DFT results

Experiment gives HfSiO4 (I41/amd) a formation enthalpy of -2050 kJ/mol (powder, 298 K, drop solution calorimetry). With DFT-r2SCAN, we obtain for zircon-type hafnium(IV) silicate a formation enthalpy of -3.53 eV per atom.

Calculations on rhombohedral CrTiSiN (R3m, #160) with GAM (remark: doubtful: it includes the strain energy of another functional's geometry) yield a formation enthalpy of -0.45 eV per atom.

Calculations on monoclinic Na3LiC4N4 (Pm, #6) with DFT (LDA) (remark: doubtful: it includes the strain energy of another functional's geometry) yield a formation enthalpy of -0.13 eV per atom.

With PET-OMat-S (machine-learned potential), we obtain for trigonal HgZn2Te3 (P3m1, #156) a formation enthalpy of -0.35 eV per atom.

Calculations on orthorhombic Nb2WSiGe (Pmc2_1, #26) with DFT-PBEsol yield a formation enthalpy of -0.42 eV per atom.

Measurements on ZrPt3 (P63/mmc) find a formation enthalpy of -552 kJ/mol (298 K). Calculations on D024 ZrPt3 (P63/mmc) with r²SCAN+D3(BJ)+SOC (remark: doubtful: it includes the strain energy of another functional's geometry) yield a formation enthalpy of -1.09 eV per atom.

With DFT-HSE06, we obtain for cubic TaSn (P2_13, #198) (remark: doubtful: it includes the strain energy of another functional's geometry) a formation enthalpy of -0.02 eV per atom.

With DFT-r2SCAN, we obtain for Mg6STeSe4 (C2/m) a formation enthalpy of -1.39 eV per atom.

Calculations on LaYCoIn (Cmc21) with PET-OMat-S (machine-learned potential) yield a formation enthalpy of -0.30 eV per atom.

With MACE-MPA-0 (machine-learned potential), we obtain for rhombohedral Pd3Ni5 (R-3m, #166) a formation enthalpy of 0.08 eV per atom.

Calculations on trigonal Cd2HgSSe2 (P3m1, #156) with PET-OMat-S (machine-learned potential) yield a formation enthalpy of -0.47 eV per atom.

With DFT-r2SCAN, we obtain for monoclinic RuCuO4 (P2_1/c, #14) a formation enthalpy of -0.83 eV per atom.